{"compound": "Al2Fe3Ge", "space_group": "P63/mmc, No. 194", "method": "DFT-r2SCAN", "shear modulus [GPa]": 75, "Young's modulus [GPa]": 192}
{"compound": "GdLa2Si2", "space_group": "P4/mbm, No. 127", "system": "(110)-oriented surface", "method": "DFT-r2SCAN", "work function [eV]": 2.58}
{"compound": "B2FeMn", "space_group": "Pmc21, No. 26", "method": "DFT-r2SCAN", "largest atomic moment [μB]": 2.45, "magnetisation [T]": 1.53, "size of the spin polarisation at Fermi level [%]": 11, "lead of parallel spins over the best other order [meV per magnetic atom]": 56, "expt.": "B2FeMn (alloy, Pnma): saturation moment per atom 0.6816 μB (magnetometry)"}
{"compound": "zircon-type ScVO4", "space_group": "I41/amd", "method": "ensemble Monte Carlo (on r²SCAN's valleys corrected by HSE06)", "maximum drift velocity of electrons at 600 K [10⁷ cm/s]": 0.997, "field at which electrons reach 90% of their maximum velocity at 600 K [kV/cm]": 1200, "electron mobility along the field by Monte Carlo at 600 K [cm²/(V s)]": 11, "mean energy of electrons at 100 kV/cm and 600 K [eV]": 0.086, "mean velocity of electrons over their first 50 nm at 100 kV/cm and 600 K [10⁷ cm/s]": 0.11, "drift velocity of electrons at 100 kV/cm and 600 K [10⁷ cm/s]": 0.11}
{"compound": "dolomite calcium magnesium dicarbonate", "system": "temperature: 300", "method": "DFT-HSE06", "lattice thermal conductivity along c at 300 K by the Boltzmann equation in HSE06 [W/(m K)]": 6.15, "expt.": "thermal conductivity 4.3 W/(m K) (dolomite, single crystal, along c, 298 K)"}
{"compound": "Cu8Ga", "space_group": "I4/mmm, No. 139", "system": "(411)-oriented surface", "method": "DFT-r2SCAN", "surface energy [J/m2]": 1.60}
{"compound": "CuZn2InS4", "space_group": "I-4", "method": "DFT-r2SCAN", "net magnetic moment [μB/atom]": 0.00}
{"compound": "SiZr3", "space_group": "P42/n, No. 86", "system": "(211)-oriented surface", "method": "DFT-r2SCAN", "surface energy [J/m2]": 1.97}